Simulation summary

DFT (LDA) gives trigonal Ga2CS (#156) a min. optical phonon freq. at Γ (imag. as negative) of 101.3 cm-1.
HSE03 gives rhombohedral Sc2AlBiO6 (#146) (R3 configuration, 25% heteroatomic pairs) (remark: doubtful: it includes the strain energy of another functional's geometry) a configurational energy relative to the ordered R3 structure containing 100% unlike pairs of -34.07 meV atom⁻¹.
DFT-PBEsol gives monoclinic GeSi3O8 (#12) an electron effective mass of 0.44 m_0.
DFT-PBEsol gives monoclinic In5P3As2 (#8) (-1.2% [010] uniaxial strain) (remark: doubtful: the gap is so narrow that the bands may be crossed or inverted) a calculated energy band gap of 0.10 eV. In experiments on In5P3As2 (alloy, F-43m), the band gap is 0.93 eV (film, 4 K, photoluminescence).
DFT-PBE predicts that IrCuAl2 (P4/mmm) has a B_0 of 163 GPa.
PBE+U gives orthorhombic NaAgCr3O7 (#69) a lattice constant a of 5.800 Å, a lattice parameter b of 11.37 Å and a c-axis lattice parameter of 16.68 Å.
rVV10 predicts that tetragonal V4Ag5 (#139) (lattice fixed to that of V4Zn5) has a density of states within about 0.2 eV of the Fermi energy of 0.730 states/eV per atom.
DFT-PBEsol gives CsKY2Cd2N4 (I-42m) (-1.6% biaxial strain in the (001) plane) a reciprocal of the direction-averaged inverse hole effective mass of 1.476 m_0, an E_strained − E_unstrained of 5.971 meV atom⁻¹ and an avg. in-plane stress (+ = tension) of -2.613 GPa.
DFT-r2SCAN predicts that HfZr2TiSi4 (Pmm2) (at 9 GPa) (remark: doubtful: the cell's symmetry or starting geometry may have kept it from a lower structure) has a longest Hf bond length in the first coordination shell of 2.931 Å and a dilatation ΔV/V of -7.864 %.
optB86b-vdW gives TiNiSi (P-62m) (on the lattice of TiNiGa) a density of states within about 0.2 eV of the Fermi energy of 0.916 states/eV per atom.
DFT-r2SCAN gives hexagonal Ga3V3N8 (#174) (-0.8% [11-20] uniaxial strain) an E_strained − E_unstrained of 0.315 meV atom⁻¹ and a tension-positive uniaxial stress of -0.973 GPa.
PET-OMAD-S (machine-learned potential) predicts that cubic tungsten trioxide (#221) has a volume per atom of 13.8 Å³/atom. Experimentally, WO3 (P21/c) has a volume of 13.24 Å³/atom (diffraction).
PBEsol+D3 gives hexagonal Ca6GaN5 (#193) (lattice fixed to that of Sr6GaN5) a calculated smallest direct gap of 1.145 eV.
r2SCAN+D3(BJ) predicts that WMoS4 (P-6m2) (+1% uniaxial strain along [0001]) has an E_strained − E_unstrained of 0.180 meV atom⁻¹ and a tension-positive uniaxial stress of 0.502 GPa.
DFT-PBE predicts that trigonal Hf3CN2 (#164) (+1.6% biaxial strain parallel to (0001)) has a volume per atom of 12.3 Å³/atom.
PET-OMAD-S+D3(BJ) (machine-learned potential) predicts that monoclinic AgInCl4 (#12) (+0.75% biaxial strain parallel to (100)) has a volume per atom of 23.5 Å³/atom.
DFT-PBEsol gives orthorhombic CoNiGeSi (#25) (-0.75% [100] uniaxial strain) a volume per atom of 11.8 Å³/atom.
DFT-PBE gives beta-silicon nitride a lattice constant a of 7.664 Å, a c-axis lattice parameter of 2.926 Å, a volumetric mass density of 3.130 g/cc, a mean nearest-neighbor separation of 1.745 Å, a distance from silicon to the closest atom in its first coordination shell of 1.743 Å and a longest Si bond length in the first coordination shell of 1.749 Å. When it is measured, a = 7.608, c = 2.911 Å (β) and the density is 3.1 g/cm³ (β, ceramic, hot-pressed).
DFT-PBE predicts that orthorhombic ZrTiCu2 (#51) has a lattice constant a of 4.083 Å, a lattice parameter b of 3.077 Å, a c-axis lattice parameter of 10.34 Å, a volumetric mass density of 6.807 g/cc and a mean nearest-neighbor separation of 2.604 Å.
PBE+D3(BJ) predicts that tetragonal indium (#139) has a density of states within about 0.2 eV of the Fermi energy of 0.477 states/eV per atom, an average electron speed at the Fermi level of 14.56 10⁵ m/s, an elastic stiffness c11 of 38.60 GPa, an elastic stiffness c12 of 43.32 GPa, an elastic stiffness c13 of 38.81 GPa and an elastic stiffness c33 of 41.65 GPa. In experiments on it, the C11 is 44.5 GPa (single crystal, 293 K), the C12 is 40.56 GPa (bct, single crystal, 77 K), the C13 is 41 GPa (tetragonal, In type) and the C33 is 45.15 GPa (bct, single crystal, 300 K).
TPSS predicts that orthorhombic BiSb3Se2Te4 (#44) has a density of states within about 0.2 eV of the Fermi energy of 0.567 states/eV per atom.
DFT-PBEsol gives orthorhombic platinum monogermanide a volume per atom of 16.2 Å³/atom. In experiments on it, the volume is 16.14 Å³/atom (diffraction).
PBE+U predicts that rhombohedral LiFeC2O6 (#155) (+1.5% [0001] uniaxial strain) has a net magnetic moment μ of 0.50 μ_B/atom.
DFT-PBEsol gives hexagonal Mg14CdSb (#187) a density of states within about 0.4 eV of the Fermi energy of 0.403 states/eV per atom.
DFT-PBEsol predicts that LuCl3 (P63/m) has a volumetric mass density of 4.926 g/cc, a mean nearest-neighbor separation of 2.640 Å, a lattice constant a of 7.754 Å, a c-axis lattice parameter of 3.642 Å and an average distance from the Lu site to its 9 nearest neighbors of 2.822 Å. As measured, LuCl3 (C2/m) has a density of 3.98 g/cm³.
DFT-PBEsol gives lonsdaleite (carbon) (#194) (at a pressure of 4 GPa) a lattice constant a of 2.494 Å, a c-axis lattice parameter of 4.152 Å, a volumetric mass density of 3.568 g/cc, a mean nearest-neighbor separation of 1.531 Å, a distance from carbon to the closest atom in its first coordination shell of 1.531 Å and a longest C bond length in the first coordination shell of 1.554 Å. When C (P63/mmc) at ambient pressure is measured, a = 2.52, c = 4.12 Å (diffraction). When C (graphite, P63/mmc) at ambient pressure is measured, the density is 2.26 g/cm³ (298 K).
PET-OMat-S (machine-learned potential) gives monoclinic InGa2Al3N6 (#8) ([010]–[100] shear strain: +4.5%) an E_strained − E_unstrained of 6.939 meV atom⁻¹ and a shear stress component of 4.136 GPa.
DFT-r2SCAN predicts that orthorhombic TaVW2 (#47) has a volume per atom of 15.8 Å³/atom.
DFT-PBE gives Ba6In5N (R-3c) (-3.6% biaxial strain in the (11-20) plane, other dimensions held) an E_strained − E_unstrained of 20.32 meV atom⁻¹ and an avg. in-plane stress (+ = tension) of -2.538 GPa.
PET-MAD-S 1.6+D3(BJ) (machine-learned potential) gives trigonal Be3CS (#156) (remark: doubtful: it relaxed to a cell whose proportions differ from the given one's by over 8%) a min. optical phonon freq. at Γ (imag. as negative) of 132.8 cm-1.
PBE0 gives trigonal InGaAlP3 (#156) a calculated energy band gap of 2.46 eV.
DFT-PBE predicts that wurtzite copper(I) chloride (-1% [11-20] uniaxial strain) has a volume per atom of 19.9 Å³/atom. As measured, unstrained CuCl (P63mc) has a volume of 21.25 Å³/atom (diffraction).